| compound | symmetry | functional | remark | result | experimental value |
|---|---|---|---|---|---|
| FeCu2TlS3 | Pma2 | r2SCAN | - | largest atomic moment 3.14 μB; magnetisation 0.00 T; lead of parallel spins over the best other order -368 meV per magnetic atom | - |
| SnAgF6 | P-1 | r2SCAN | - | largest atomic moment 0.62 μB; magnetisation 0.00 T; lead of parallel spins over the best other order -1 meV per magnetic atom | - |
| VNiCdO4 | Imma | r2SCAN | - | largest atomic moment 1.60 μB; magnetisation 0.44 T; lead of parallel spins over the best other order 5 meV per magnetic atom | - |
| RhFeF6 | R-3 | r2SCAN | - | largest atomic moment 3.97 μB; magnetisation 0.60 T; lead of parallel spins over the best other order 2 meV per magnetic atom | - |
| Al8Fe4Th | I4/mmm | r2SCAN | - | largest atomic moment 2.13 μB; magnetisation 0.00 T; size of the spin polarisation at Fermi level 0.0 %; lead of parallel spins over the best other order -20 meV per magnetic atom | ordered moment = 1 μB (powder, for Fe, 1.5 K, neutron diffraction) |
| Li3Ti4O9 | Cm | r2SCAN | the magnetic order is undecided | largest atomic moment 0.25 μB; magnetisation 0.07 T; size of the spin polarisation at Fermi level 97 %; lead of parallel spins over the best other order 3 meV per magnetic atom | - |
| Th3PaO8 | I4/mmm | r2SCAN | the magnetic order is undecided | largest atomic moment 0.76 μB; magnetisation 0.07 T; lead of parallel spins over the best other order 0.0 meV per magnetic atom | - |
| FeAgRb2Cl6 | R3m | r2SCAN+U+rVV10 | the magnetic order is undecided | largest atomic moment 4.02 μB; magnetisation 0.05 T; size of the spin polarisation at Fermi level 100 % | - |
| U3Fe2Si7 | Cmmm | PBE | - | largest atomic moment 1.71 μB; magnetisation 0.00 T; size of the spin polarisation at Fermi level 0.0 %; lead of parallel spins over the best other order -8 meV per magnetic atom | - |
| CoAgSeCl | I212121 | r2SCANh | - | largest atomic moment 2.48 μB; magnetisation 0.00 T; lead of parallel spins over the best other order -47 meV per magnetic atom | - |
| GdOI | P4/nmm | r2SCAN+rVV10 | - | largest atomic moment 6.85 μB; magnetisation 0.00 T; lead of parallel spins over the best other order -5 meV per magnetic atom | - |
| GaVPd2 | I4/mmm | r2SCAN | - | largest atomic moment 2.04 μB; magnetisation 0.00 T; size of the spin polarisation at Fermi level 0.0 %; lead of parallel spins over the best other order -61 meV per magnetic atom | - |
| Mn4KAsS3 | Cmcm | r2SCAN | - | largest atomic moment 3.89 μB; magnetisation 0.00 T; lead of parallel spins over the best other order -493 meV per magnetic atom | - |
| Fe2MnSiN4 | I-42m | r2SCAN | - | largest atomic moment 3.62 μB; magnetisation 0.00 T; lead of parallel spins over the best other order -552 meV per magnetic atom | - |
| MnMgBa2O6 | Fm-3m | PBE | - | largest atomic moment 1.13 μB; magnetisation 0.09 T; size of the spin polarisation at Fermi level 95 %; lead of parallel spins over the best other order 39 meV per magnetic atom | - |
| LiCo2BS4 | Pmn21 | r2SCAN | - | largest atomic moment 2.22 μB; magnetisation 0.00 T; lead of parallel spins over the best other order -115 meV per magnetic atom | - |
| OsCrCa2O6 | R-3 | r2SCAN | - | largest atomic moment 2.22 μB; magnetisation 0.00 T; lead of parallel spins over the best other order -210 meV per magnetic atom | - |
| MnCuYBaO5 | P4/nmm | HSE06 | - | largest atomic moment 3.15 μB; magnetisation 0.00 T; lead of parallel spins over the best other order -12 meV per magnetic atom | - |
| TaCr2O6 | P21 | HSE06+D3 | - | largest atomic moment 2.33 μB; magnetisation 0.00 T; lead of parallel spins over the best other order -2 meV per magnetic atom | - |
| ZnMn2F6 | C2/m | HSE06 | - | largest atomic moment 4.28 μB; magnetisation 0.51 T; lead of parallel spins over the best other order -11 meV per magnetic atom | - |
| VFeCs2F6 | Fm-3m | r2SCAN+U | the magnetic order is undecided | largest atomic moment 3.53 μB; magnetisation 0.52 T; lead of parallel spins over the best other order 0.0 meV per magnetic atom | - |
| TiCuF7 | Imma | r2SCAN | - | largest atomic moment 1.20 μB; magnetisation 0.00 T; lead of parallel spins over the best other order -55 meV per magnetic atom | - |
| CoNiF6 | P21/c | r2SCAN+U | - | largest atomic moment 3.09 μB; magnetisation 0.00 T; lead of parallel spins over the best other order -18 meV per magnetic atom | - |
| GaRh4Mn2Sb | P4/mmm | r2SCAN | - | largest atomic moment 4.00 μB; magnetisation 1.01 T; size of the spin polarisation at Fermi level 71 %; lead of parallel spins over the best other order 20 meV per magnetic atom | - |
| RhMnSi | P-62m | r2SCAN | - | largest atomic moment 3.77 μB; magnetisation 1.12 T; size of the spin polarisation at Fermi level 21 %; lead of parallel spins over the best other order 110.2 meV per magnetic atom | - |
| Mo2Sc3Na5Te10 | C2/m | r2SCAN | - | largest atomic moment 2.35 μB; magnetisation 0.00 T; lead of parallel spins over the best other order -9 meV per magnetic atom | - |
| CuCeSe2 | P21/c | r2SCAN | - | largest atomic moment 1.00 μB; magnetisation 0.13 T; lead of parallel spins over the best other order 0.0 meV per magnetic atom | - |
| Co4Fe3As | Im-3m | PBE | - | largest atomic moment 2.85 μB; magnetisation 1.85 T; size of the spin polarisation at Fermi level 52 %; lead of parallel spins over the best other order 107 meV per magnetic atom | - |
| InAu2Gd3 | P-3m1 | r2SCAN | - | largest atomic moment 7.28 μB; magnetisation 0.00 T; size of the spin polarisation at Fermi level 0.0 %; lead of parallel spins over the best other order -5 meV per magnetic atom | - |
| FeCuNaF6 | C2/c | PBE | - | largest atomic moment 3.71 μB; magnetisation 0.41 T; lead of parallel spins over the best other order 45.3 meV per magnetic atom | - |
| Ga2CoEu | Cmcm | r2SCAN | - | largest atomic moment 6.74 μB; magnetisation 1.01 T; size of the spin polarisation at Fermi level 48 % | - |
| spinel TiCo2O4 | Fd-3m | HSE06 | - | largest atomic moment 2.63 μB; magnetisation 0.94 T | TiCo2O4 (alloy, Fd-3m): ordered moment = 2.11 μB (for Co, 1.6 K, neutron powder diffraction) |